DFT results

| Compound | Symmetry | System | Method | Remark | Result | experiment |
|---|---|---|---|---|---|---|
| intermetallic SrMg₂Pt | Cmcm | (001) surface, 4.1 Å slab | vdW-DF-C09 | doubtful | electron work function 2.61 eV | - |
| Y2TaNbSi2 | P-4m2 | neutral Y vacancy, 24-atom cell, from the pure elements | DFT-r2SCAN | - | formation energy E_f 3.35 eV | - |
| intermetallic ScVAu₄ | P4/mmm | (110) surface, 9.7 Å slab | DFT-PBEsol | doubtful | degree of spin polarisation around EF 16.63 % | - |
| CsK3Mg2Pb2 | Pm | Tl substituting for Pb (7-fold site), 12.5% Tl | DFT-r2SCAN | - | unit cell dimension a 7.123 Å; b 6.651 Å; unit-cell edge length c 7.396 Å; mean distance between the dopant and its 2 nearest neighbours 2.868 Å; per-atom volume change ΔV/V0 0.136 % | - |
| potassium hafnium tantalum oxide (K₃HfTa₂O₉) | P-3m1 | - | r2SCAN+D3(BJ)-ATM+SOC | - | density of states N(E) averaged over approximately EF ± 0.4 eV 0.402 states/eV per atom | - |
| inverse trirutile V₂WO₆ | - | Cr on the W site, sublattice concentration 1/4 | r2SCAN+rVV10 | - | density of states N(E) averaged over approximately EF ± 0.4 eV 0.327 states/eV per atom; degree of spin polarisation around EF 98.78 %; total spin moment ms of the cell 16 μ_B; largest local spin magnetic moment μ_spin 2.463 μ_B | - |
| intermetallic BaIr₂Sn₂ | Fddd | (010) surface, 11.5 Å slab | DFT-HSE06 | doubtful: it includes the strain energy of another functional's geometry | surface energy γ 1.02 J/m² | - |
| Y4HfN5 | I4/m | (110) surface, 16.0 Å film | DFT-PBEsol | - | surface energy γ 1.85 J/m² | - |
| intermetallic PtNi₃Cu₂Al₄ | P3m1 | (11-20) surface, 4.0 Å slab | DFT-HSE06 | - | electron work function 4.58 eV | - |
| zirconium titanium nitride (Zr₂TiN₂) | C2/m | - | r2SCAN+SOC | doubtful: it includes the strain energy of another functional's geometry | E_f -1.65 eV atom⁻¹ | - |
| Ni₂Pd₂TiHf₂Sb₄ | P1 | Co on the Ni site (site 1 of 2), sublattice concentration 1/6 | DFT-PBEsol | - | density of states N(E) averaged over approximately EF ± 0.4 eV 0.418 states/eV per atom | - |
| strontium telluride (SrTe₃) | P-42₁m | - | mTASK | - | energy at which optical absorption first reaches 10 per micrometre 2.073 eV; R(589 nm) 37.89 %; refractive index at 589 nm 4.124; extinction coefficient k at 589 nm 0.551; refractive index at 193 nm 1.793; extinction coefficient k at 193 nm 1.630 | - |
| TaNb4Si3 | C2/c | In substituting for Si (next to 8 Nb and 2 Si), 1 in 12 | DFT-r2SCAN | - | substitutional energy 2.80 eV | - |
| lanthanum tantalum oxide (LaTa₃O₉) | Pnma | neutral Ta-on-La antisite defect, periodic cell with 52 atoms | PBEsol+SOC | doubtful: the moment doesn't fit the electron count, so bands are partly filled on this k-mesh | total spin moment ms of the cell 1.017 μ_B; largest local spin magnetic moment μ_spin 0.633 μ_B; maximum absolute m_orb over all atomic sites 0.327 μ_B | - |
| Ta3S5 | P1 | Cl substituting for S (site 7 of 10), 1 in 20 | DFT-HSE06 | doubtful: it includes the strain energy of another functional's geometry | substitutional energy 0.58 eV | - |
| ordered NbAs₀.₃₇₅P₀.₆₂₅ | Cmm2 | - | vdW-DF3-opt1 | - | density of states N(E) averaged over approximately EF ± 0.4 eV 0.293 states/eV per atom | - |
| WFeCo2 | P4/mmm | Mo substituting for W, 1 in 8 | MS-PBEl | doubtful: it includes the strain energy of another functional's geometry | substitutional energy 0.21 eV | - |
| intermetallic Rh₂AgZn₃ | P4/mmm | neutral Rh monovacancy, 24-site supercell, all Δμ = 0 relative to the elemental phases | MACE-MPA-0 (machine-learned potential) | - | formation energy E_f 0.97 eV | - |
| lanthanum palladium indium silicide (La₂Pd₄InSi₃) | P-4m2 | Pt on the Pd site (site 3 of 3), sublattice concentration 1/16 | OFR2 | doubtful: it includes the strain energy of another functional's geometry | substitutional energy -0.55 eV | - |
| intermetallic FeSnPb | Ima2 | - | DFT-PBEsol | - | total magnetic moment per atom 0.61 μB per atom | - |
| intermetallic LaRhGa | - | (10-10) thin film, roughly 12 angstroms thick, using the ordered phase's crystallographic axes, outermost lanthanum atoms replaced by zirconium | DFT-PBEsol | - | density of states N(E) averaged over approximately EF ± 0.2 eV 0.675 states/eV per atom | - |
| niobium rhenium nitride (Nb₈ReN₉) | R3m | large pair separation | HSEsol | doubtful: it includes the strain energy of another functional's geometry | pair interaction energy E_int (negative values indicate attraction) 1.009 eV | - |
| barium iridium silver nitride (Ba₂IrAgN) | P4/mmm | C on the N site, sublattice concentration 1/6 | MACE-MPA-0 (machine-learned potential) | - | substitutional energy 1.13 eV | - |
| PbSn₂TeO₄Br₂ | Amm2 | - | MS2 | - | me* 0.54 m0 | - |
| yttrium bismuth oxide (Y₂BiO₂) | I4/mmm | Hf on the Y site, with 10% hafnium | DFT (LDA) | - | density of states N(E) averaged over approximately EF ± 0.4 eV 0.137 states/eV per atom | - |
| intermetallic Zr₅Ru₆Al | Immm | neutral Ru-on-Zr antisite defect (site 3 of 3), periodic cell with 24 atoms | MS0 | - | density of states N(E) averaged over approximately EF ± 0.4 eV 0.394 states/eV per atom | - |
| Sr4Mg3Al | P4/mmm | (110) surface, 14.3 Å film | DFT-r2SCAN | - | average nearest-neighbor distance 3.464 Å; height difference between the highest and lowest nuclei in the film 11.78 Å; shortest interatomic distance d_min 3.365 Å | - |
| Ru₂OsFeK₄O₁₂ | R3m | - | PET-OMat-S (machine-learned potential) | - | arithmetic mean of the Voigt and Reuss shear moduli 79.65 GPa; Young's modulus (Voigt–Reuss–Hill average) 200.4 GPa; maximum phonon frequency at Γ (simulation cell) 763.2 cm-1; enthalpy of mixing ΔH_mix from the R-3m end members K₂FeRuO₆ and K₂OsRuO₆ -72.42 meV atom⁻¹; Poisson's ratio (Voigt–Reuss–Hill average) 0.258; vL (polycrystal) 6.714 km s⁻¹ | - |
| ordered In₀.₄Al₀.₆N | C2 | Zn on the Al site (site 1 of 2), sublattice concentration 1/9 | LC-ωPBE | - | theoretical HOMO-LUMO energy gap ΔEHL 5.335 eV; total spin moment ms of the cell 1 μ_B; largest local spin magnetic moment μ_spin 0.342 μ_B | - |
| ordered Mg₀.₄Cd₀.₆Te | R3m | (11-20) surface, 6.9 Å slab | PBEsol+D3 | doubtful: it includes the strain energy of another functional's geometry | surface energy γ 0.48 J/m² | - |
| alpha-strontium metatantalate | - | Hf on the Sr site, sublattice concentration 1/4 | r2SCAN+D3(BJ)-ATM | doubtful: the moment doesn't fit the electron count, so bands are partly filled on this k-mesh | theoretical widest DOS gap near the Fermi level EF 3.882 eV; theoretical HOMO-LUMO energy gap ΔEHL 0.000 eV | undoped SrTa2O6 (Pnma): band gap = 4.4 eV (powder, diffuse-reflection absorption spectroscopy) |
| intermetallic YZn₆Ga₂ | P4/mmm | - | DFT-r2SCAN | - | density of states N(E) averaged over approximately EF ± 0.4 eV 0.222 states/eV per atom | - |